Simulation summary

Compound & Symmetry & Case & Functional & Remark & Calculated band gap [eV] & experiment \\
\hline
K2PdBr4 & P4/mmm & - & LDA (VWN) & - & 1.1 & optical gap 1.82 eV (single crystal, 8 K, optical absorption) \\
monoclinic Al2PAs & Cm & (0 1 0) slab, 17.9-Å-thick slab & GGA-PBEsol & - & 1.0 & - \\
ScAlO3 & R3c & - & PBE0 & - & 7.5 & - \\
orthorhombic Ge2N2O & Imm2 & - & HSE06@PBE & - & 3.7 & - \\
rock-salt SnSe & Fm-3m & (110) surface, 18.9 Å film & GGA-PBEsol & - & 0.0 & bulk SnSe (phase not stated): band gap 0.9 eV (indirect, bulk) \\
SnSiO4 & - & slab model of the (100) surface, ≈9-Å-thick layer with the outermost O substituted by Se, indices in the ordered crystal's lattice basis & r²SCAN+rVV10 & - & 0.6 & - \\
tetragonal YPbPS & P4/mmm & (1 1 0) slab, 8.7-Å-thick slab & GGA-PBE & doubtful: the gap is so narrow that the bands may be crossed or inverted & 0.1 & - \\
tetragonal Li2KAgF4 & I-4 & - & PW91 & - & 2.7 & - \\
monoclinic Ga3Al2P4As & Cm & (0 1 0) slab, 3.9-Å-thick slab & r²SCAN & - & 2.2 & - \\
In2SeS & Pmn21 & (100) surface, 6.1 Å film & DFT-LDA & - & 0.6 & - \\
monoclinic InScAl2O6 & Cm & - & HSEsol & - & 5.2 & - \\
hexagonal TaSi & P6_3/mmc & (0001) slab, 14.8-Å-thick slab & GGA-PBE & - & 0.0 & - \\
trigonal Zr2TiN3 & P-3m1 & (10-10) slab, 10.9-Å-thick slab & GGA-PBE & - & 0.0 & - \\
corundum-type V2O3 & - & (0001) slab, 7.2-Å-thick slab & WC & - & 0.0 & bulk V2O3 (phase not stated): band gap 0.6 eV (approximate, insulating phase below about 150 K) \\
orthorhombic H2CrO2 & Cmc2_1 & - & LDA+U & not the ground state & 1.2 & - \\
orthorhombic Ta2NbWMo2 & Cmm2 & (0 1 0) slab, 6.9-Å-thick slab & GGA-PBEsol & - & 0.0 & - \\
SnCdTe2 & R-3m & (11-20) surface, 4.4 Å film & GGA-PBEsol & - & 0.8 & - \\
orthorhombic Mo2SeTe3 & Pmn2_1 & 2D sheet, 1L & vdW-DF-cx & - & 1.2 & - \\
monoclinic Ge2Sb2Te5 & Cm & (0 1 0) slab, 6.0-Å-thick slab & HSE & - & 0.7 & bulk Ge2Sb2Te5 (amorphous): optical gap 0.7 eV (Tauc gap, r = 2, approximate, Tauc plot) \\
alpha-PtO2 & P-3m1 & sheet, 1 layer & HSE03 & - & 3.1 & PtO2 (P-3m1): band gap 1.8 eV (nanostructure, quoted from Jin et al.) \\
ZrSSe & - & 2D sheet & HSE & - & 1.3 & - \\
orthorhombic SnO & Pmn2_1 & 2D sheet, N = 2 layers & PBE+D3(BJ) & - & 2.0 & SnO (P4/nmm): optical gap 4.2 eV (nanostructure, 1 layer, electron energy-loss onset) \\
SnPb2SeTe2 & P-3m1 & - & HSE & - & 0.6 & - \\
monoclinic NbSnS4 & P2/m & 2D sheet, 1L & rev-vdW-DF2 & - & 0.0 & - \\